Within HSE06 hybrid DFT, C12H10O4S2 (P-1) is found to have a theoretical energy band gap of 2.78 eV.
AgAlSnSe4 (Imma) was studied in r2SCAN meta-GGA, where its theoretical energy band gap equals 0.30 eV. When AgAlSnSe4 (tetragonal) is measured, the band gap is 1.85 eV.
Mg2Co2Ga (Immm) was studied in r2SCAN meta-GGA, where its theoretical energy band gap equals 0.00 eV.
Within HSE06 hybrid DFT, Cs2UCl5F (Cm) is found to have a theoretical energy band gap of 3.41 eV.
C5H6MnN2O6 (P21/c) was studied in HSE06 hybrid DFT, where its theoretical energy band gap equals 4.02 eV.
Within r2SCAN+U+rVV10, KNaMnBr4 (P21/m) is found to have a theoretical energy band gap of 4.03 eV.
Within HSE06 hybrid DFT, NaCuScCl5 (C2/c) is found to have a theoretical energy band gap of 3.16 eV.
Cr2V2OF6 (Fd-3m) was studied in r2SCAN+U, where its theoretical energy band gap equals 0.89 eV.
C12H9ClN2O4 (P-1) was studied in r2SCAN+rVV10, where its theoretical energy band gap equals 1.45 eV.
Within r2SCAN meta-GGA, SrRhZn3 (P4/nmm) is found to have a theoretical energy band gap of 0.00 eV.
K2Pu2I2Cl5 (I4/mmm) was studied in HSE06 hybrid DFT, where its theoretical energy band gap equals 0.00 eV.
Within HSE06 hybrid DFT, SrRuO3 (Cm) is found to have a theoretical energy band gap of 1.17 eV. Experiment gives SrRuO3 (Pnma) a band gap of 0 eV (a metal, no gap).